Simulation summary

vdW-DF3-opt1 gives VCoGe (P63/mmc) (-0.8% biaxial strain in the (0001) plane) a strain energy per atom of 2.207 meV atom⁻¹ and a direction-averaged in-plane stress σip (positive for tension) of -3.534 GPa.
PBEsol predicts that Hf1 O10 V2 W1 (No. 75) has a Hill shear modulus of 49.96 GPa, a Young's modulus (Voigt–Reuss–Hill average) of 129.9 GPa, a stiffness matrix element C11 of 241.1 GPa, a stiffness matrix element C12 of 42.26 GPa and a stiffness matrix element C13 of 49.30 GPa.
HSE06 predicts that zinc-blende BP (uniaxially strained by -0.8% along [001]) has a mean atomic volume of 12 A^3/atom. In the lab, unstrained BP (F-43m) shows a volume of 11.68 Å³/atom (diffraction).
r2SCAN gives Br3 I2 Nb1 Rb2 Se1 (No. 42) (remark: doubtful) an effective mass of electrons of 1.30 m₀.
PBEsol+D3(BJ) gives MgAlGaSnAs4 (I-4) (at 1 GPa) a mean atomic volume of 24 A^3/atom.
PBEsol gives F6 Mg1 Rb2 Zn1 (No. 225) a softest optical mode frequency at q = 0 (negative if unstable) of 105.4 cm^-1, a mean electronic dielectric constant ε∞ of 2.378, a static refractive index n(0) averaged over directions of 1.542 and a refractive index difference ne − no of 0.000.
LDA predicts that Ti2Co (I4/mcm) has a mean atomic volume of 14 A^3/atom. In the lab, Ti2Co (Fd-3m) shows a volume of 12.70 Å³/atom (diffraction).
vdW-DF3-opt1 gives Hf4 N2 P1 Sn1 (No. 187) a density of states within about 0.2 eV of the Fermi energy of 0.285 states/eV per atom.
mBJ gives Ag1 Au1 Li2 S4 Zr1 (No. 23) a calculated band gap of 2.2 eV.
HSE06 gives Co1 Ru5 Ta2 (No. 139) (under an applied pressure of 6 GPa) a softest optical mode frequency at q = 0 (negative if unstable) of 74.95 cm^-1.
PBEsol gives Br6 Cs2 Rb1 W1 (No. 225) a density of states within about 0.2 eV of the Fermi energy of 1.306 states/eV per atom, a stiffness matrix element C11 of 44.26 GPa, a stiffness matrix element C12 of 3.40 GPa and a stiffness matrix element C44 of -0.38 GPa.
SevenNet-l3i5 (machine-learned potential) predicts that B2 Ca1 Pt3 (No. 191) has a stiffness matrix element C44 of 20.86 GPa, a Poisson's ratio (Voigt–Reuss–Hill average) of 0.401, a speed of sound (longitudinal, polycrystalline) of 4.257 km/s, a transverse wave speed cT in a polycrystalline solid of 1.731 km/s and an elastic-constant Debye temperature TD of 240.1 K.